First-principles data

formula; space group; system; expt.; method; result
Tb6MgO6Cl8; No. 164; temperature: 300; -; Boltzmann equation in r²SCAN+rVV10; "mean lattice thermal conductivity at 300 K by the Boltzmann equation in r2SCAN 10.61 W/(m K); lattice thermal conductivity in its worst direction at 300 K by the Boltzmann equation in r2SCAN 0.53 W/(m K); ratio of the lattice thermal conductivity in r2SCAN with dispersion forces at 300 K in the best direction to that in the worst 29.6; mean width of the phonons, as a share of their frequency, in r2SCAN with dispersion forces at 300 K 1.4 %"
Cs3CuTiS4; P2/c; temperature: 300; -; Boltzmann equation in r²SCAN; mean lattice thermal conductivity at 300 K by the Boltzmann equation in r2SCAN 0.44 W/(m K)
warwickite-type MgGaO(BO3); -; temperature: 300; -; Boltzmann equation in r²SCAN; "mean lattice thermal conductivity at 300 K by the Boltzmann equation in r2SCAN 8.04 W/(m K); lattice thermal conductivity in r2SCAN at 300 K in the worst direction 6.27 W/(m K); ratio of the lattice thermal conductivity in r2SCAN at 300 K in the best direction to that in the worst 1.7; mean width of the phonons, as a share of their frequency, in r2SCAN at 300 K 1.9 %; share of the lattice thermal conductivity that is tunnelling between modes at 300 K by the Boltzmann equation in r2SCAN 6 %"
Ba2La2MgW2O12; No. 148; temperature: 300; -; Boltzmann equation in r²SCAN; mean lattice thermal conductivity at 300 K by the Boltzmann equation in r2SCAN 2.51 W/(m K)
tetragonal TlSe; I4/mcm; temperature: 300; thermal conductivity 0.62 W/(m K) (295 K, less the electrons' part, lattice part); Boltzmann equation in r²SCAN+rVV10; mean lattice thermal conductivity at 300 K by the Boltzmann equation in r2SCAN 0.57 W/(m K)
YAuO2; No. 166; temperature: 300, grain: 20; -; Boltzmann equation in r²SCAN; "mean lattice thermal conductivity at 300 K by the Boltzmann equation in r2SCAN 5.12 W/(m K); lattice thermal conductivity in its worst direction at 300 K by the Boltzmann equation in r2SCAN 4.03 W/(m K); ratio of the best direction's lattice thermal conductivity to the worst's at 300 K by the Boltzmann equation in r2SCAN 1.40; mean width of the phonons, as a share of their frequency, at 300 K by the Boltzmann equation in r2SCAN 5.5 %; share of the lattice thermal conductivity that is tunnelling between modes at 300 K by the Boltzmann equation in r2SCAN 3 %; lattice thermal conductivity in r2SCAN at 300 K in grains of 20 nm 3.2 W/(m K)"
LaThN2I; I4mm; temperature: 300; -; Boltzmann equation in r²SCAN+rVV10; mean lattice thermal conductivity at 300 K by the Boltzmann equation in r2SCAN 6.55 W/(m K)
Cs3NaTiO4; No. 62; temperature: 300; -; Boltzmann equation in r²SCAN; "mean lattice thermal conductivity at 300 K by the Boltzmann equation in r2SCAN 0.53 W/(m K); lattice thermal conductivity in its worst direction at 300 K by the Boltzmann equation in r2SCAN 0.48 W/(m K); ratio of the best direction's lattice thermal conductivity to the worst's at 300 K by the Boltzmann equation in r2SCAN 1.19; mean width of the phonons, as a share of their frequency, in r2SCAN at 300 K 6.8 %; share of the lattice thermal conductivity that is tunnelling between modes in r2SCAN at 300 K 46 %"
marcasite iron disulphide; No. 58; temperature: 300, grain: 50; FeS2 (pyrite, Pa-3): thermal conductivity 37.9 W/(m K) (273 K); Boltzmann equation in r²SCAN; "mean lattice thermal conductivity at 300 K by the Boltzmann equation in r2SCAN 58.49 W/(m K); lattice thermal conductivity in r2SCAN at 300 K in grains of 50 nm 26.2 W/(m K)"
arsenopyrite-type RuSbTe; No. 14; temperature: 300; -; Boltzmann equation in r²SCAN; "mean lattice thermal conductivity at 300 K by the Boltzmann equation in r2SCAN 17.73 W/(m K); share of the lattice thermal conductivity that is tunnelling between modes at 300 K by the Boltzmann equation in r2SCAN 1 %"
LuSI; Pmmn; temperature: 300; -; Boltzmann equation in r²SCAN+rVV10; "mean lattice thermal conductivity at 300 K by the Boltzmann equation in r2SCAN 3.09 W/(m K); lattice thermal conductivity in its worst direction at 300 K by the Boltzmann equation in r2SCAN 0.57 W/(m K); ratio of the lattice thermal conductivity in r2SCAN with dispersion forces at 300 K in the best direction to that in the worst 8.8; mean width of the phonons, as a share of their frequency, in r2SCAN with dispersion forces at 300 K 1.4 %; share of the lattice thermal conductivity that is tunnelling between modes at 300 K by the Boltzmann equation in r2SCAN 2 %"
thorite (thorium orthosilicate); -; temperature: 300; -; Boltzmann equation in r²SCAN; "mean lattice thermal conductivity at 300 K by the Boltzmann equation in r2SCAN 15.33 W/(m K); lattice thermal conductivity in r2SCAN at 300 K in the worst direction 14.12 W/(m K); ratio of the lattice thermal conductivity in r2SCAN at 300 K in the best direction to that in the worst 1.3; mean width of the phonons, as a share of their frequency, in r2SCAN at 300 K 0.9 %; share of the lattice thermal conductivity that is tunnelling between modes at 300 K by the Boltzmann equation in r2SCAN 2 %"
Sc4OsCl4; No. 15; -; -; Boltzmann equation in r²SCAN; mean lattice thermal conductivity at 300 K by the Boltzmann equation in r2SCAN 2.75 W/(m K)
LaPaN2Se; No. 38; temperature: 300; -; Boltzmann equation in r²SCAN+rVV10; mean lattice thermal conductivity at 300 K by the Boltzmann equation in r2SCAN 11.30 W/(m K)
La3HoO4Te2; P4mm; temperature: 300; -; Boltzmann equation in r²SCAN; "mean lattice thermal conductivity at 300 K by the Boltzmann equation in r2SCAN 4.37 W/(m K); lattice thermal conductivity in r2SCAN at 300 K in the worst direction 1.61 W/(m K); ratio of the lattice thermal conductivity in r2SCAN at 300 K in the best direction to that in the worst 3.6; mean width of the phonons, as a share of their frequency, in r2SCAN at 300 K 1.9 %; share of the lattice thermal conductivity that is tunnelling between modes at 300 K by the Boltzmann equation in r2SCAN 4 %"
marcasite-type OsAs2; -; temperature: 300; -; Boltzmann equation in r²SCAN; mean lattice thermal conductivity at 300 K by the Boltzmann equation in r2SCAN 29.48 W/(m K)